Calculated properties

Ti₄Hg₃SrO₁₂ (space group Im3̄) was studied in the study of doping limits (r2SCAN, against HSE06's band edges), where its n-type doping limit below the conduction-band bottom equals 1.33 eV.
Within HSEsol, rocksalt SnTe (space group Fm3̄m) is found to have a calculated least direct gap of 0.07 eV, a density of 6.59 g/cm³ and an energy above competing phases of -51 meV/atom. Experimentally, it has a band gap of 0.18 eV (rock salt) and a density of 6.45 g/cm³ (298 K).
Within r2SCAN+rVV10, the (100) surface of Sr2BiTaO6 (space group P21/c) (against: Si) (remark: about 0.6 eV less on a face of like energy) is found to have a semilocal ionisation energy of 4.44 eV and a semilocal electron affinity of 1.66 eV.
The (10-10) surface of Na3Sc8Zr3S16 (space group P63/mmc) was studied in DFT-r2SCAN, where its surface energy equals 0.7 J/m².
Within r2SCAN+rVV10, HgOHF(010) surface (space group P2₁2₁2₁) is found to have a semilocal ionisation energy of 6.93 eV and a semilocal electron affinity of 5.35 eV.
Sr₃CsGe₄ (space group Pmmn) was studied in DFT-r2SCAN, where its formation energy equals -0.6 eV per atom.
Within r2SCAN+rVV10, ZrSnB₂O₆(0001) surface (space group R3̄) (alt. termination) (remark: may be polar) is found to have a surface energy of 1.4 J/m².
Within DFT-r2SCAN, Pd20Te7 (space group R-3) is found to have a volume of 17 Å³ per atom.
A15 Nb₃Ge (space group Pm3̄n) was studied in DFT-r2SCAN, where its density equals 8.56 g/cm³, its energy above competing phases equals 50 meV/atom, its cohesive energy equals 6.13 eV/atom and its states at Fermi level equals 1.34 per eV per atom. In experiments on it, the density is 8.47 g/cm³ (β-W type, X-ray density).
Ni₂Nd₂S(101̄7) surface (space group R3̄m) was studied in DFT-r2SCAN, where its work function equals 3.2 eV.
Within DFT-r2SCAN, YInS3 (space group Pnma) is found to have a volume of 22 Å³ per atom.
Within DFT-HSE06, LiCu3Sn2O6 (space group C2/m) is found to have a calculated band gap of 2.0 eV. Measurements on LiCu3Sn2O6 (C2/c) find a band gap of 2.2 eV (powder, diffuse reflectance at room temperature).
Within DFT (LDA), TlCd₂HgHf₄N₂ (space group C2/m) is found to have a bulk modulus of 136 GPa.
Within DFT-r2SCAN, Sn₃Au₁₀Pd₂ (space group Cm) is found to have a volume of 18 Å³ per atom.
In₈Te(011̄3) surface (space group P3̄m1) was studied in DFT-r2SCAN, where its adsorption energy of whole CO2 in r2SCAN equals -0.11 eV.
MgSc2AlO5F (space group R3m) was studied in HSE06+D3, where its calculated least direct gap equals 6.16 eV, its density equals 3.77 g/cm³ and its energy above competing phases equals 118 meV/atom.